DFT results

Gd6WO12 (space group #148) by HSE → calculated minimum vertical gap between the valence and conduction bands 4.46 eV
perovskite CaZrS3 (space group #62) by HSE → calculated minimum vertical gap between the valence and conduction bands 2.03 eV, calculated Eg^SOC 2.01 eV
cubic perovskite BaTiO3 by HSE → calculated minimum vertical gap between the valence and conduction bands 3.30 eV, calculated Eg^SOC 3.20 eV [experiment: band gap = 3.41 eV (thermal gap from high-temperature equilibrium conductivity (above 600 C), conductivity minimum vs PO2)]
InSbTe3 (space group #160) by r2SCAN+rVV10 → calculated minimum vertical gap between the valence and conduction bands 0.74 eV
ThHOCl (space group #164) by HSE06+D3 → calculated minimum vertical gap between the valence and conduction bands 4.45 eV, calculated Eg^SOC 4.34 eV, ρ_calc 7.10 g/cm^3, energy relative to the most stable decomposition products 54 meV/atom
NaSmGeO4 (space group #62) by HSE (remark: 4f levels left out) → calculated minimum vertical gap between the valence and conduction bands 5.54 eV
Cs2Mo3O10 (space group #15) by HSE → calculated minimum vertical gap between the valence and conduction bands 5.01 eV
SnNbO4 (space group Cm) by HSE → calculated minimum vertical gap between the valence and conduction bands 2.39 eV, calculated Eg^SOC 1.96 eV, ρ_calc 5.81 g/cm^3, energy relative to the most stable decomposition products 98 meV/atom
Cu3AsS4 (space group #121) by HSE → calculated minimum vertical gap between the valence and conduction bands 0.87 eV, calculated Eg^SOC 0.72 eV [experiment: band gap = 1.2 eV]
HfGeO4 (space group I41/a) by PBE0 → calculated minimum vertical gap between the valence and conduction bands 7.16 eV, ρ_calc 8.46 g/cm^3, energy relative to the most stable decomposition products -20 meV/atom
AgCuSe2 (space group #14) by HSE → calculated minimum vertical gap between the valence and conduction bands 1.21 eV, calculated Eg^SOC 0.84 eV
YCu3S3 (space group #148) by HSE → calculated minimum vertical gap between the valence and conduction bands 2.52 eV [experiment: YCu3S3 (trigonal, P-3): band gap = 1.78 eV (conductivity)]
MgIn2GeN4 (space group #121) by HSE → calculated minimum vertical gap between the valence and conduction bands 1.87 eV
AuScS2 (space group #166) by r2SCANh → calculated minimum vertical gap between the valence and conduction bands 2.92 eV, ρ_calc 5.59 g/cm^3, energy relative to the most stable decomposition products 21 meV/atom
Ag4Sn3Se8 (space group #213) by HSE → calculated minimum vertical gap between the valence and conduction bands 0.14 eV
CdGa2SnAs4 (space group #82) by r²SCAN → calculated minimum vertical gap between the valence and conduction bands 0.15 eV
ZnBeSi2N4 (space group #7) by HSE → calculated minimum vertical gap between the valence and conduction bands 6.12 eV
Cd2SnAs4 (space group #62) by HSE → calculated minimum vertical gap between the valence and conduction bands 0.76 eV
BaSr2O3 (space group #164) by HSE → calculated minimum vertical gap between the valence and conduction bands 4.13 eV
Cu2ZnSiTe2Se2 (space group #5) by HSE → calculated minimum vertical gap between the valence and conduction bands 1.49 eV
SrUF6 (space group #225) by HSE → calculated minimum vertical gap between the valence and conduction bands 3.62 eV, calculated Eg^SOC 3.37 eV
SrGa2Te2Se2 (space group #66) by HSE → calculated minimum vertical gap between the valence and conduction bands 2.11 eV, calculated Eg^SOC 1.66 eV
ordered Mg0.75Hg0.25S (space group #121) by HSE → calculated minimum vertical gap between the valence and conduction bands 3.20 eV, calculated Eg^SOC 3.17 eV
Sn7TeI12 (space group #148) by HSE → calculated minimum vertical gap between the valence and conduction bands 1.74 eV, calculated Eg^SOC 1.58 eV